DFT results

Crystal  Symmetry  Case  Functional  Remark  Result  observed
trigonal VW3Se4Te4  P3m1  -  rVV10  -  largest spin moment on one atom 0.792 μB  -
rock-salt cesium chloride  -  -  DFT (r2SCAN)  -  volume 43 Å³ per atom  volume 43.24 Å³/atom (diffraction)
Zn2GaAl3O8  Cm  -0.75% biaxial strain in the (001) plane  DFT-PBE  -  lattice constant a 17.22 Å; lattice constant b 3.095 Å; lattice constant c 5.444 Å; density 4.709 g/cm³; mean distance to the nearest neighbour 1.919 Å; shortest distance from Al to its first shell of neighbours 1.759 Å  -
rhombohedral CdHgSSe  R3m  +1.6% axial strain in the [0001] direction  DFT (LDA)  -  lowest optical phonon at the zone centre (negative if imaginary) 29.15 cm⁻¹  -
tetragonal Y3Si6N11  P4bm  external pressure of 3 GPa  DFT (r2SCAN)  -  electron effective mass 1.93 electron masses  -
rhombohedral Ti3V2CN4  R-3m  -  MACE-MPA-0 (machine-learned potential)  without LO-TO splitting  highest zone-center phonon 576 cm⁻¹  -
orthorhombic disilicon dinitride oxide  Cmc21  +2% axial strain in the [100] direction  DFT-PBE  -  hole mass (harmonic mean over directions) 2.027 m_e; energy relative to the unstrained cell 4.068 meV/atom; uniaxial stress, positive in tension 5.551 GPa  -
Hf4CrN5  I4/m  -  DFT-PBE  doubtful: it includes the strain energy of another functional's geometry  formation energy -1.6 eV per atom  -
cubic SiGa  Fm-3m  -  LDA+SOC  doubtful: it includes the strain energy of another functional's geometry  formation energy 0.3 eV per atom  -
orthorhombic strontium tin zirconium oxide (Sr2SnZrO6)  Amm2  external pressure of 2 GPa  DFT-PBE  -  longest distance from Sr to its first shell of neighbours 2.965 Å; change in volume -1.328 %  -
tetragonal Ge2CO2  I-4m2  under biaxial strain of -1% in the (001) plane  PBE+D3(BJ)  without LO-TO splitting  highest zone-center phonon 790 cm⁻¹  -
Pb4S3Se  R-3m  -3% biaxial strain in the (0001) plane  hybrid DFT (HSE06)  doubtful: so small a gap may close between the k-points  calculated band gap 0.1 eV  -